Calculated properties

AgAuI2 [P6_3/mmc], with the lattice vectors of KAuI2 | PBEsol (remark: without LO-TO splitting) | ω_max(Γ) 190 cm^-1
ordered ZnS0.5Te0.5 [P3m1] | MACE-MPA-0 (machine-learned potential) (remark: without LO-TO splitting) | ω_max(Γ) 286 cm^-1
ZrPtGeSi [Pmn2_1] | PBEsol (remark: without LO-TO splitting) | ω_max(Γ) 352 cm^-1
NbMo2C [Cmcm], with the lattice vectors of NbV2C | PBEsol (remark: without LO-TO splitting) | ω_max(Γ) 631 cm^-1
Pb3Si2 [R-3m], on the lattice of Sn3Si2 | r2SCAN (remark: without LO-TO splitting) | ω_max(Γ) 479 cm^-1
CsCd2GaSe4 [I-42m] | r2SCAN+D3(BJ)-ATM (remark: without LO-TO splitting) | ω_max(Γ) 252 cm^-1
NiS2 [P-3m1] | HSE06+D3(BJ) (remark: without LO-TO splitting) | ω_max(Γ) 404 cm^-1 [measured: NiS2 (Pa-3): highest zone-centre phonon = 490 cm⁻¹ (Raman)]
AgInSb [Fmmm] | MACE-MPA-0 (machine-learned potential) (remark: without LO-TO splitting) | ω_max(Γ) 136 cm^-1
Au2Cu3 [I4/mmm], under 3 GPa | r2SCAN (remark: without LO-TO splitting) | ω_max(Γ) 212 cm^-1
Mn3Si [Pm-3n], with the lattice vectors of Mo3Si | PBEsol (remark: without LO-TO splitting) | ω_max(Γ) 268 cm^-1
Mg2Cd4TeSSe4 [C2/m], (001) plane strained biaxially by -2.25%, remaining dimensions unchanged | r2SCAN (remark: without LO-TO splitting) | ω_max(Γ) 250 cm^-1
MnNi2Al [Fm-3m] | PET-OMat-S (machine-learned potential) (remark: without LO-TO splitting) | ω_max(Γ) 311 cm^-1
LiSi2P3 [Imm2], [001], [100] shear strain component = +0.75% | PBEsol (remark: without LO-TO splitting) | ω_max(Γ) 519 cm^-1
TiWCu [P4/nmm] | PBEsol (remark: without LO-TO splitting) | ω_max(Γ) 281 cm^-1
Zr2MoAu [Fm-3m], (001) biaxial strain, ε = +3% | HISS (remark: without LO-TO splitting) | ω_max(Γ) 210 cm^-1
LiIBr2 [P6_3/mmc], +2% [1-100] uniaxial strain, lateral dimensions fixed | r2SCAN (remark: without LO-TO splitting) | ω_max(Γ) 251 cm^-1